First-principles data

Compound	Space group	System	Theory	Remark	Result	expt.
Na2BaSrB2O6	Cm, monoclinic	(100) plane strained biaxially by +2%	M06	-	theoretical band gap 6.03 eV	-
MoCo4Al5	P4/mmm, tetragonal	-	r²SCAN	-	formation energy -0.44 eV per atom	-
AlSbSe2Te	P3m1, trigonal	-	rev-vdW-DF2	-	formation energy -0.46 eV per atom	-
AgCd5	I4/mcm, tetragonal	-	PBEsol	doubtful: the cell is unstable against strain in DFT	elastic constant C11 60.75 GPa; elastic constant C12 78.27 GPa; elastic constant C13 40.92 GPa; elastic constant C33 141.2 GPa; elastic constant C44 23.27 GPa	-
Y2SiGe	Amm2, orthorhombic	-	MACE-MPA-0 (machine-learned potential)	-	formation energy -0.87 eV per atom	-
HfGe2SiO8	Pmmn, orthorhombic	-	PBEsol	-	volume 9.9 Å³ per atom	-
MnFe4Pt3	Pmm2	-	r²SCAN	not the ground state	magnetic moment 2.07 μB per atom	-
In3Ga4Sb4As3	R3m, rhombohedral	(0001) plane strained biaxially by +1.2%	r²SCAN	-	volume 29.4 Å³ per atom	-
Y2ScIrGa3Sn2	Amm2, orthorhombic	-	LDA	-	density of states within about 0.2 eV of the Fermi level 0.319 states/eV per atom	-
Cu5Co3Ni6	Cm, monoclinic	-	PBEsol	-	volume 10.7 Å³ per atom	-
orthorhombic perovskite potassium niobate	-	at a pressure of 10 GPa	LDA	-	theoretical band gap 1.81 eV	-
Pb3CdBi	P2_1/m, monoclinic	-	HSE06	-	density of states within about 0.2 eV of the Fermi level 0.404 states/eV per atom; shear modulus (Hill average) 7.61 GPa; Young's modulus (Hill average) 21.07 GPa; Poisson's ratio (Hill average) 0.385; longitudinal speed of sound in a polycrystal 1.980 km/s; transverse speed of sound in a polycrystal 0.858 km/s	-
Cs2PbTe2	Ibam, orthorhombic	-	PET-MAD-S 1.6 (machine-learned potential)	without LO-TO splitting	highest zone-center phonon 119 cm⁻¹	-
MgCd3SeTe3	P3m1, trigonal	-	PBEsol	-	lattice constant a 4.510 Å; lattice constant c 14.74 Å; density 5.263 g/cm³; mean distance to the nearest neighbour 2.738 Å	-
fcc niobium	-	-	MACE-MPA-0 (machine-learned potential)	doubtful: the cell is unstable against strain in DFT	elastic constant C11 73.90 GPa; elastic constant C12 251.0 GPa; elastic constant C44 -61.99 GPa	-
C7H3F2N	P2_1/m, monoclinic	at a pressure of 6 GPa	HSE06+D3	-	theoretical smallest direct gap 4.034 eV; hole mass (harmonic mean over directions) 1.971 m_e	-
GeCu2O4	C2/c, monoclinic	(110) plane strained biaxially by -1%	HSE06	-	theoretical smallest direct gap 3.877 eV; largest spin moment on one atom 0.739 μB	unstrained GeCu2O4 (I41/amd): ordered moment = 0.89 μB (for Cu, 2 K, neutron powder diffraction)
alpha-titanium	P6_3/mmc, hexagonal	+6.75% shear, axes [0001] and [11-20]	r²SCAN	-	mean Fermi velocity 2.943 10⁵ m/s; energy relative to the unstrained cell 12.73 meV/atom; shear stress 3.342 GPa	-
CaB2Te4	I4/m, tetragonal	-	PBEsol	doubtful: the gap is so narrow that the bands may be inverted	hole mass (harmonic mean over directions) 0.510 m_e	-
PdPt5Ge3	Amm2	-	LDA	-	density of states within about 0.2 eV of the Fermi level 0.206 states/eV per atom	-
Y4CoCuS2	Amm2, orthorhombic	-	TM	-	theoretical band gap 0.00 eV	-
C14H4S12	P-1, triclinic	(010) plane strained biaxially by +2.4%	N12-SX	-	theoretical band gap 2.15 eV	-
In4AlSb2As3	R3m, rhombohedral	-	LDA	-	formation energy -0.17 eV per atom	-
TiNbMo3Al3	Pmm2, orthorhombic	-	PBEsol	-	formation energy -0.21 eV per atom	-